First-principles data

HSE06@PBE predicts that the (110) surface of zinc-blende SnC (F-43m) (10.8 Å film, hydrogen-capped) has an electron affinity χ of 2.49 eV.

LDA predicts that a two-dimensional structure of 2H β-gallium selenide (1-layer slab) has an electron affinity χ of 4.20 eV. As measured, GaSe (phase not stated) has an electron affinity of 3.35 eV.

LDA gives a two-dimensional structure of 2H-lead iodide (2L) an electron affinity χ of 3.95 eV.

r2SCAN predicts that the (100) surface of YSc2InN4 (I4/mmm) (4.6 Å film) has an electron affinity χ of 2.08 eV.

TPSS gives a (0001)-oriented surface of low quartz (silica) (film thickness 9.1 Å) an electron affinity χ of 4.34 eV. In experiments on SiO2 (phase not stated), the electron affinity is 0.9 eV.

PBE predicts that Sc2AlN3(001) (Immm) (film thickness 18.5 Å) has an electron affinity χ of 2.66 eV.

PBEsol predicts that ScGaO3(100) (C2/m) (film thickness 6.3 Å) has an electron affinity χ of 3.01 eV.

rev-vdW-DF2 gives CaGa2As2(11-20) (R-3m) (film thickness 8.1 Å) an electron affinity χ of 3.73 eV.

TPSS gives InGaSb2(11-20) (P3m1) (film thickness 9.1 Å) an electron affinity χ of 3.79 eV.

r2SCAN+rVV10 gives a two-dimensional structure of Sb2S2BrI (Pmn21) (2L) an electron affinity χ of 3.94 eV.

PBEsol predicts that a (100)-oriented surface of CuAlO2 (copper aluminum oxide) (Pna21) (film thickness 5.2 Å) has an electron affinity χ of 3.76 eV.

PBEsol predicts that the (0001) surface of Ga3NO3 (P63/m) (6.2 Å film) has an electron affinity χ of 4.66 eV.

HSE06@PBE gives Ga3P2As(100) (I-4m2) (film thickness 7.8 Å) an electron affinity χ of 3.82 eV.

HSEsol predicts that GeSiN2O(010) (Cm) (film thickness 4.5 Å) has an electron affinity χ of 5.13 eV.

r2SCAN predicts that AlBN2(11-20) (P3m1) (film thickness 5.7 Å) has an electron affinity χ of 2.41 eV.

r2SCAN+D3(BJ) predicts that a two-dimensional structure of BiSb5Te9 (Cm) (1-layer slab) has an electron affinity χ of 4.21 eV.

PBE+D3(BJ) gives In2GaP3(100) (I-4m2) (film thickness 6.1 Å) an electron affinity χ of 4.74 eV.

r2SCAN+rVV10 gives a two-dimensional structure of CrOCl (chromium(III) oxychloride) (Pmmn) (1-layer slab) an electron affinity χ of 4.79 eV.

PBE gives SnGe2O6(001) (C2/c) (film thickness 5.3 Å) an electron affinity χ of 5.57 eV.

LDA predicts that CsRbGeF6(110) (F-43m) (film thickness 12.7 Å) has an electron affinity χ of 2.75 eV.

HSE06@PBE predicts that a two-dimensional structure of W2MoS4Se2 (Cm) (2L) (remark: doubtful) has an electron affinity χ of 4.10 eV.

r2SCAN+D3(BJ) gives a (11-20)-oriented surface of Li3As (lithium arsenide) (P6/mmm) (film thickness 11.3 Å) an electron affinity χ of 2.95 eV.

PBE gives a (0001)-oriented surface of geikielite (magnesium titanate) (film thickness 18.5 Å) an electron affinity χ of 2.28 eV.

revPBE+D3(BJ) gives a two-dimensional structure of AsPTe3 an electron affinity χ of 4.00 eV.

LDA gives a two-dimensional structure of 3R-molybdenum disulfide (4L) (remark: doubtful) an electron affinity χ of 4.48 eV. In the lab, MoS2 (P63/mmc) shows an electron affinity of 4 eV.

PBE gives monazite-type strontium chromate(001) (film thickness 6.9 Å) (remark: doubtful) an electron affinity χ of 4.93 eV.

r2SCAN predicts that NaCl-type calcium telluride(001) (film thickness 12.6 Å) has an electron affinity χ of 2.82 eV. Experimentally, CaTe (Fm-3m) has an electron affinity of 3.53 eV (temperature dependence of conductivity and thermionic emission).

PBEsol predicts that Pb3SSe2(11-20) (P-3m1) (film thickness 8.7 Å) has an electron affinity χ of 3.45 eV.

LDA predicts that a sheet of SnO2 (P63mc) (2 layers) (remark: doubtful) has an electron affinity χ of 6.68 eV. In the lab, SnO2 (P42/mnm) shows an electron affinity of 4.5 eV.

PBE gives a (110) surface slab of SiS2 (silicon disulfide) (thickness ≈ 10 Å, O substituted for the outermost S) an electron affinity χ of 4.40 eV.

r2SCAN+rVV10 predicts that a two-dimensional structure of MnZnCl4 (C2/m) (2L) has an electron affinity χ of 4.00 eV.

PBE gives a two-dimensional structure of In2TeSe an electron affinity χ of 3.83 eV.